DFT results

With PBE, we obtain for rhombohedral ordered Cd0.5Zn0.5SnO3 [No. 146] a V/N of 12.7 Å3/atom.

Calculations on Ir2Ni2SiGe [P3m1] with PET-OMat-S (machine-learned potential) (remark: without LO-TO splitting) yield a highest optical phonon frequency at Γ of 282 cm⁻¹.

Calculations on manganese aluminum boride MAB phase with PBEsol yield a magnetic moment per atom of 0.13 Bohr magnetons per atom.

Calculations on Y5LuTa2O14 [C2/m] with HSE06@PBE yield a calculated Eg of 5.30 eV.

Calculations on monoclinic ordered SnS0.25Se1.75 [No. 6] with rev-vdW-DF2 (remark: doubtful: the gap is so narrow that the bands may be inverted) yield an electron effective mass of 0.27 m_0.

With PET-MAD-S 1.6 (machine-learned potential), we obtain for tetragonal zirconium silicon telluride (ZrSiTe) [No. 129] (on the lattice of ZrSiSe) an elastic tensor component C44 of 104.6 GPa, a VRH Poisson's ratio of 0.267, a longitudinal acoustic velocity (polycrystalline average) of 5.938 km/s, a polycrystalline transverse sound velocity of 3.349 km/s and a Debye temperature ΘD from the average sound velocity of 417.3 K.

With AM05, we obtain for silicon (Si) (remark: without LO-TO splitting) a highest optical phonon frequency at Γ of 509 cm⁻¹. In experiments on it, the highest zone-centre phonon is 520 cm⁻¹ (diamond cubic, single crystal, micro-Raman).

With GLLB-SC, we obtain for chalcopyrite magnesium silicon arsenide [No. 122] a calculated direct gap Eg,dir of 2.163 eV. In the lab, it shows a band gap of 1.83 eV.

With HSE06, we obtain for orthorhombic CoGeMgO4 [No. 74] (-0.5% biaxial strain in the (010) plane) a calculated direct gap Eg,dir of 3.608 eV and a maximum site-projected spin moment of 2.492 μB.

With GFN1-xTB (tight binding), we obtain for hexagonal-diamond Ge [P63/mmc] a V/N of 24.3 Å3/atom. Measurements on Ge (Fd-3m) find a volume of 22.63 Å³/atom (298 K, diffraction).

With r2SCAN, we obtain for tetragonal C2NbV [No. 123] a density of states N(E) averaged over approximately EF ± 0.2 eV of 0.505 states/eV per atom and a mean Fermi velocity ⟨vF⟩ of 5.197 10⁵ m/s.

Calculations on MoSn2S6 [C2/m] (-2.4% biaxial strain in the (001) plane) with rev-vdW-DF2 yield a cell length a of 12.72 Å, a cell parameter along the b axis of 3.446 Å, a unit-cell parameter c of 8.667 Å, a ρ of 4.675 g/cm³, a mean distance to the closest neighbouring atom of 2.475 Å and a shortest Sn–X distance (X in the first shell) of 2.535 Å.

With r2SCAN, we obtain for tetragonal ErGdO8V2 [No. 119] (+3.6% shear strain between [110] and [001]) (remark: doubtful: it includes the strain energy of another functional's geometry) a total energy per atom referenced to zero strain of -100.1 meV/atom.

Calculations on Mg4S2SeTe [P3m1] with PET-MAD-S 1.6 (machine-learned potential) yield a formation energy per atom of -1.44 eV atom⁻¹.

Calculations on ScGaAl2N4 [Pm] with HSE06 yield a calculated direct gap Eg,dir of 4.507 eV.

With PBEsol, we obtain for tetragonal HfN2V2W [No. 99] a formation energy per atom of -0.87 eV atom⁻¹.

Calculations on CsSn2Cl5 [I4/mcm] (+2% biaxial strain in the (001) plane, other dimensions held) with PBE yield a total energy per atom referenced to zero strain of 1.631 meV/atom and a ⟨σ∥⟩ (tension positive) of 0.489 GPa.

With PBEsol, we obtain for thorium brannerite (ThTi2O6) a V/N of 12.7 Å3/atom. In experiments on ThTi2O6 (C2/m), the volume is 12.86 Å³/atom (diffraction).

Calculations on hexagonal ordered In0.5Ga0.5Se0.5Te0.5 [No. 187] (+1% biaxial strain in the (0001) plane) with PET-OMat-S+D3(BJ) (machine-learned potential) yield a lowest optical-branch frequency at the BZ center (negative for an imaginary mode) of 17.75 cm⁻¹.

With PET-OMat-S (machine-learned potential), we obtain for Zr3C2N [P6322] a V/N of 12.8 Å3/atom.

With rev-vdW-DF2, we obtain for trigonal AsB3Ga3N5 [No. 156] (+0.75% biaxial strain in the (0001) plane) a density of states N(E) averaged over approximately EF ± 0.4 eV of 0.126 states/eV per atom, a total energy per atom referenced to zero strain of 1.382 meV/atom and a ⟨σ∥⟩ (tension positive) of 3.163 GPa.

Calculations on hexagonal Cu5La [No. 191] (on the lattice of LaCo5) with r2SCAN yield a density of states N(E) averaged over approximately EF ± 0.2 eV of 0.651 states/eV per atom.

Calculations on reidite-type hafnium silicate with SevenNet-0+D3(BJ) (machine-learned potential) yield a V/N of 9.7 Å3/atom. In experiments on HfSiO4 (I41/amd), the volume is 10.73 Å³/atom (diffraction).

Calculations on trigonal Ge2PbSnTe5 [No. 156] (P3m1 order with 20% unlike pairs) with rev-vdW-DF2 yield a density of states N(E) averaged over approximately EF ± 0.4 eV of 0.494 states/eV per atom.

With SevenNet-l3i5 (machine-learned potential), we obtain for monoclinic Se4VZr [No. 7] (remark: doubtful: it relaxed to a cell whose proportions differ from the given one's by over 8%) a lowest optical-branch frequency at the BZ center (negative for an imaginary mode) of 63.00 cm⁻¹.

With WC, we obtain for tetragonal aluminum tantalate (AlTaO4) [No. 109] a V/N of 10.3 Å3/atom. Experimentally, AlTaO4 (C2/m) has a volume of 11.73 Å³/atom (diffraction).

Calculations on LuTaO4 [P-4m2] with PET-OMAD-S (machine-learned potential) yield a V/N of 11.1 Å3/atom. When LuTaO4 (P2/c) is measured, the volume is 11.92 Å³/atom (diffraction).

Calculations on cubic InIrMnNi [No. 216] with PBEsol yield a V/N of 14.4 Å3/atom.

With LAK, we obtain for B2 CoTi a density of states N(E) averaged over approximately EF ± 0.2 eV of 0.541 states/eV per atom, a mean Fermi velocity ⟨vF⟩ of 4.319 10⁵ m/s, a spin polarisation near the Fermi level of 70.92 % and a maximum site-projected spin moment of 1.524 μB.

Calculations on ZnSnO2 [P-6m2] with rev-vdW-DF2 yield a V/N of 17.5 Å3/atom.

With HSE06@PBE, we obtain for orthorhombic lead(II) chloride (+0.8% uniaxial strain along [100]) a calculated direct gap Eg,dir of 5.003 eV. When unstrained PbCl2 (orthorhombic, Pnma) is measured, the band gap is 4.86 eV (5 K, from n=1 and n=2 excitons, assumed hydrogenic, exciton series).

With PBE+D3(BJ), we obtain for Hf2Br3Cl3 [Cm] (-2% biaxial strain in the (001) plane) a cell length a of 5.916 Å, a cell parameter along the b axis of 10.70 Å, a unit-cell parameter c of 6.431 Å, a ρ of 5.734 g/cm³, a mean distance to the closest neighbouring atom of 2.530 Å and a shortest Cl–X distance (X in the first shell) of 2.457 Å.